DFT results

crystal	symmetry	case	theory	remark	result	lab value
germanium(IV) sulfide(010) slab	Fdd2, No. 43	t_film = 15.0 Å	r2SCAN meta-GGA	-	mean NN distance 2.228 Å; slab thickness between the outermost nuclei 13.65 Å; min. internuclear distance 2.204 Å	-
Cr2MnV	I4/mmm, No. 139	Co dopant on a Mn site (Co_{Mn}), 1 out of 8	r2SCAN meta-GGA	doubtful: the cells may be in different spin or electronic states, so their differences needn't come from the stated change	substitution energy E_sub -5.9 eV	-
As2CaNi2Y	P-3m1, No. 164	La dopant on a Ca site (LaCa), 1 out of 4	DFT (PBEsol)	-	substitution energy E_sub -0.7 eV	-
Cr3V5	-	(110)-oriented film, ≈8 Å thick, Cr → Ti substitution at the outermost Cr sites	MS1	-	workfunction 4.6 eV	-
Ti5Ga11	P4mm	Nb substituting for Ti (site 5 of 5), 10% Nb	SOGGA	-	N(E) within ~0.4 eV of EF 0.406 states/eV per atom	-
InAlGa2P3Sb	Pm	-	r2SCAN meta-GGA	-	longitudinal wave speed cL in a polycrystal 5.423 km/s; S-wave velocity of the polycrystalline material 3.103 km/s; Debye temperature from elastic constants 357.6 K	-
CaCl6CsMn(100) slab	C2, No. 5	t_film = 13.8 Å	HSE12	-	electron affinity χ 5.8 eV	-
MgSnAt4	C2/m	-	rVV10	-	mean atomic volume 41 Å³/atom	-
Hf2ZrFe9	R-3m	Nb substituting for Zr, 1 in 4	r2SCAN+rVV10	-	N(E) within ~0.4 eV of EF 0.513 states/eV per atom; spin polarization near the Fermi level -15.50 %; total spin moment per cell 72.13 μB; largest on-site spin moment 2.600 μB	-
tantalum(IV) selenide	P-6m2, No. 187	2D slab, 2 layers thick	r2SCAN+rVV10	-	cleaving energy 0.4 J m⁻²	-
boron disulfide	P2_1/c, No. 14	C dopant on a B site (CB) (site 2 of 2), 1 out of 8	rVV10	-	theoretical ε(lowest unoccupied) − ε(highest occupied) 0.611 eV	-
NiV2F12	P-1	sheet, 1 layer	r2SCAN meta-GGA	doubtful: it includes the strain energy of another functional's geometry	formation energy -2.8 eV/atom	-
C2PbSnTi4	P2/m, No. 10	-	HSE12s	-	theoretical electronic band gap 0.0 eV	-
AlCaCu	Pnma, No. 62	-	r2SCAN meta-GGA	-	N(E) within ~0.4 eV of EF 0.371 states/eV per atom	-
lead(II) chromate	I4_1/a, No. 88	-	PET-MAD-S 1.6 (machine-learned potential)	-	mean atomic volume 14 Å³/atom	PbCrO4 (P21/c): volume 14.67 Å³/atom (diffraction)
KO2Tl(11-20) slab	R-3m, No. 166	t_film = 5.2 Å	LAK	doubtful: it includes the strain energy of another functional's geometry	E_surf 0.7 J m⁻²	-
Co2PtNi8	C2/m	-	HSEsol	-	N(E) within ~0.4 eV of EF 0.345 states/eV per atom; spin polarization near the Fermi level -38.56 %; largest on-site spin moment 2.055 μB	-
Mg2LaPd	Cmcm	-	PBEsol+SOC	-	N(E) within ~0.4 eV of EF 0.580 states/eV per atom	-
Mg3Pb4S3Se4	R3m, No. 160	-	MACE-MPA-0 (machine-learned potential)	-	Voigt–Reuss–Hill shear modulus 24.27 GPa; Young's modulus (Voigt–Reuss–Hill average) 63.13 GPa; elastic modulus C11 75.44 GPa; elastic modulus C12 37.89 GPa; elastic modulus C13 39.64 GPa; elastic modulus C33 92.54 GPa	-
F6FrRh	R-3, No. 148	Cl dopant on a F site (ClF), 1 out of 18	DFT (PBEsol)	doubtful: the cell isn't fully relaxed	N(E) within ~0.4 eV of EF 0.538 states/eV per atom; spin polarization near the Fermi level -87.69 %; total spin moment per cell 6 μB; largest on-site spin moment 1.032 μB	-
rhombohedral CuO2Sc	-	Bi dopant on a Cu site (BiCu), 1 out of 7	DFT (PBEsol)	-	theoretical ε(lowest unoccupied) − ε(highest occupied) 0.000 eV	-
Ge3PbS8Se2Sn8Te2	Cm, No. 8	-	DFT (PBEsol)	doubtful: the cell and its end members may not have kept one structure	alloy formation enthalpy from the Cm parent compounds Pb2Sn4S4TeSe and Ge2Sn4S4TeSe -0.577 meV/atom	-
Ti2Ag3	P4/nmm	(110) surface, 4.7 Å film	PBEsol+SOC	doubtful: it includes the strain energy of another functional's geometry	E_surf 1.5 J m⁻²	-
Ti4AgAu3Zn8	I4/mmm	-	MACE-MPA-0 (machine-learned potential)	-	mean atomic volume 16 Å³/atom	-
Zn3Sb2	P-1	(100) surface, 12.7 Å film	WC	-	E_vac − E_VBM 4.3 eV	-
ScRhAs	Pnma	(001) surface, 11.2 Å film	SG4	-	workfunction 3.3 eV	-
CaCoNiSi2(100) slab	I-4m2, No. 119	t_film = 5.8 Å	rMS-RPBEl	-	N(E) within ~0.2 eV of EF 0.588 states/eV per atom	-
BCa2Rh6(111) slab	Fm-3m, No. 225	t_film = 14.0 Å	DFT-LDA	-	N(E) within ~0.2 eV of EF 0.800 states/eV per atom	-
BiScZr	I4/mmm, No. 139	-	HSEsol	-	N(E) within ~0.4 eV of EF 0.740 states/eV per atom	-
AlNb6Pt	Pm-3, No. 200	Ga dopant on an Al site (GaAl), 1 out of 4	r2SCAN+SOC	-	substitution energy E_sub 0.0 eV	-
TaPd6Bi	P4/mmm	neutral Pd vacancy (next to 8 Pd and 4 Ta), 32-atom cell	r2SCAN meta-GGA	-	average outward displacement of the defect's nearest neighbors -0.067 Å; maximum change in position of a host atom 0.103 Å	-
MoNbRhTa	F-43m, No. 216	Au dopant on a Rh site (AuRh), 1 out of 8	r2SCAN meta-GGA	-	N(E) within ~0.4 eV of EF 0.845 states/eV per atom	-